Calculated properties

Compound	Space group	System	experimental value	Theory	Remark	Result
SnSi3C4	P3m1	-	-	revTPSS	-	formation energy 0.03 eV/atom
hexagonal SiC	P-6m2, No. 187	-	SiC (phase not stated): formation enthalpy = -65.3 kJ/mol (298 K)	PBE+D2	doubtful: it includes the strain energy of another functional's geometry	formation energy 0.99 eV/atom
La3ScIn4	I4mm	-	-	DFT (PBE)	-	formation energy -0.45 eV/atom
SrZn2	Fd-3m	-	-	PET-MAD-S 1.6 (machine-learned potential)	-	wavenumber of the lowest-lying optical phonon at the Brillouin zone centre (negative if imaginary) 51.81 cm⁻¹
tetragonal Pd3IrTi4	P4/mmm, No. 123	-	-	MACE-MPA-0 (machine-learned potential)	-	second-order elastic constant C11 187.2 GPa; second-order elastic constant C12 200.9 GPa; second-order elastic constant C13 114.8 GPa; second-order elastic constant C33 247.9 GPa; second-order elastic constant C44 43.76 GPa
Mo2S2SeTe	P3m1	-	-	rVV10	doubtful	electron effective mass m* 0.76 mₑ
α-NiS	-	+1% [1-100] uniaxial strain	-	DFT (PBEsol)	-	wavenumber of the lowest-lying optical phonon at the Brillouin zone centre (negative if imaginary) 84.79 cm⁻¹
trigonal AlGaCu2O4	P-3m1, No. 164	-	-	DFT (PBEsol)	without LO-TO splitting	maximum zone-center phonon frequency (no LO-TO splitting) 779 cm⁻¹
In2GaAl3N6	Cm	-	-	DFT (PBEsol)	-	average volume per atom 12.1 A^3/atom
monoclinic TiHfSe4	P2_1/m, No. 11	P21/m chemical order, 25% hetero-pairs	-	GW (G0W0@PBE)	-	calculated energy gap 0.90 eV
cubic perovskite CdKF3	-	-	CdKF3 (Pnma): volume = 16.13 Å³/atom (diffraction)	DFT (PBEsol)	-	average volume per atom 16.9 A^3/atom
rhombohedral Cu3NiPt	R3m, No. 160	-	-	WC	-	total magnetic moment per atom 0.09 μB per atom